Simulation summary

hexagonal WN₂ (112̄0) (space group P6₄22, no. 181), film 12.6 angstroms in thickness / EV93 / work function 4.88 eV
monoclinic In₃Al₂NP₄ (space group Cm, no. 8), V_In⁰ (next to 4 P), 30 atoms per supercell / r2SCAN / theoretical widest gap near the Fermi level 0.276 eV / theoretical gap between filled and empty levels 0.276 eV
Fe10SnPb (space group C2/m) / MACE-MPA-0 (machine-learned potential) / bulk modulus 155 GPa
tetragonal SrAuZn₂Sn (100) (space group I4mm, no. 107), film 6.7 angstroms in thickness / HSE06 / density of states within about 0.2 eV of the Fermi level 0.419 states/eV per atom
hexagonal YGaO3 (space group P63cm), Sb substituting for Ga, 1 in 6 / HSE06 / lattice constant a 6.131 Å / lattice constant c 11.73 Å / mean distance from the doped site to its 5 nearest neighbours 2.218 Å / change in volume per atom 3.628 %
hexagonal MnFe₃ (0001) (space group P6₃/mmc, no. 194), film 5.8 angstroms in thickness / r2SCAN / surface energy 2.06 J/m2
trigonal K₂MgCoH₆ (space group P3̄m1, no. 164) / PET-OMat-S (machine-learned potential) / shear modulus (Hill average) 14.44 GPa / Young's modulus (Hill average) 34.34 GPa / elastic constant C11 30.11 GPa / elastic constant C12 6.07 GPa / elastic constant C13 1.44 GPa / elastic constant C33 109.9 GPa
rhombohedral NaHoS₂ (space group R3̄m, no. 166) / vdW-DF-cx+U (remark: not the ground state) / largest spin moment on one atom 3.942 μB
monoclinic Zr₂NiS₄ (010) (space group Cm, no. 8), film 9.1 angstroms in thickness / r²SCAN+rVV10 / theoretical band gap 0.38 eV
MnCu2O5 (space group C2/m) / LDA / density of states within about 0.4 eV of the Fermi level 0.507 states/eV per atom
NbWMo2 (space group F-43m) / MACE-MPA-0 (machine-learned potential) / shear modulus (Hill average) 109.2 GPa / Young's modulus (Hill average) 293.4 GPa / elastic constant C11 536.1 GPa / elastic constant C12 199.4 GPa / elastic constant C44 81.21 GPa / Poisson's ratio (Hill average) 0.343
KC (space group I41/acd), P substituting for C, 1 in 16 / WC (remark: doubtful: it includes the strain energy of another functional's geometry) / substitution energy 0.34 eV
orthorhombic MgZnO₂ (100) (space group Pmmn, no. 59), film 9.0 angstroms in thickness / PBEsol / mean distance to the nearest neighbour 2.033 Å / distance between the film's outermost nuclei 7.486 Å / shortest distance between two atoms 2.008 Å
trigonal In₅GaP₄Sb₂ (space group P3m1, no. 156), V_In⁰ (site 5 of 5), 36 atoms per supercell / r2SCAN / mean outward shift of the defect site's first shell of neighbours -0.504 Å / largest shift of a host atom 0.625 Å
tetragonal SrMg₄Y₃ (space group P4/mmm, no. 123), Li_Mg, 1/16 substitution / WC / density of states within about 0.4 eV of the Fermi level 1.039 states/eV per atom
rhombohedral ThNF (101̄0) (space group R3̄m, no. 166), film 3.4 angstroms in thickness / sX-LDA (remark: doubtful: it includes the strain energy of another functional's geometry) / surface energy 1.47 J/m2
K2NaScF6 (space group I4/m), (100) surface, 11.9 Å film / LDA (remark: doubtful: it includes the strain energy of another functional's geometry) / surface energy 0.72 J/m2
orthorhombic ZrNiSi₂ (space group Cmcm, no. 63) / r2SCAN / density of states within about 0.2 eV of the Fermi level 0.185 states/eV per atom
SrCuBi (space group Cmcm) / HSEsol / theoretical band gap 0.24 eV
tetragonal SrZnF₄ (space group I4₁/a, no. 88) / r2SCAN / volume 14.4 Å³/atom [experimental value: volume 14.42 Å³/atom (diffraction)]
SnGe (space group P-4m2), As substituting for Ge (next to 2 Ge and 2 Sn), 1 in 16 / r2SCAN / density of states within about 0.4 eV of the Fermi level 0.130 states/eV per atom
monoclinic Zr₃TaSe₈ (space group C2/m, no. 12), atomically thin sheet, 1L / r²SCAN+D3(BJ) / cleavage energy 0.38 J/m2
tetragonal W₂GaSi₃ (space group P4mm, no. 99), V_Ga⁰, 24-atom supercell, elemental reference states / PBEsol / formation energy 3.03 eV
TiMo4S8Se2, Fe substituting for Mo (site 2 of 4) in a sheet, 1 in 8 / HSEsol (remark: doubtful: the run may have ended in a false, metastable or unconverged electronic or spin state) / ionization potential 5.54 eV
monoclinic FeIr₂ (space group C2/m, no. 12) / PBEsol+DMFT (remark: not the ground state) / largest lasting moment of a d shell in the paramagnet 1.149 μB / largest instantaneous moment of a d shell 2.147 μB / mass enhancement of the quasiparticles 1.891
zircon-type HfSiO₄ / revTPSS (remark: doubtful) / electron effective mass 3.20 m_e
tetragonal Sr₂SnO₄ (space group P4₂/ncm, no. 138), Na_Sr, 1/8 substitution / r²SCAN+rVV10 / net spin moment of the cell 1 μB / largest spin moment on one atom 0.220 μB
hexagonal Sc₆PtSe₂ (101̄0) (space group P6̄2m, no. 189), film 6.5 angstroms in thickness / PBEsol / work function 3.23 eV
tetragonal W₃Mo (space group P4/mmm, no. 123), W_Mo⁰, 32 atoms per supercell / r2SCAN / density of states within about 0.4 eV of the Fermi level 0.449 states/eV per atom
Cr6PdRh (space group Pm-3) / RPA@r²SCAN / energy of mixing from Cr3Rh and Cr3Pd in the Pm-3n structure 5.069 meV/atom
hexagonal YSeF (space group P6̄m2, no. 187) / r2SCAN / theoretical widest gap near the Fermi level 1.878 eV / theoretical gap between filled and empty levels 1.878 eV
cubic IrRhZnGa (110) (space group F4̄3m, no. 216), film 8.5 angstroms in thickness / HSE06 (remark: doubtful) / density of states within about 0.2 eV of the Fermi level 0.374 states/eV per atom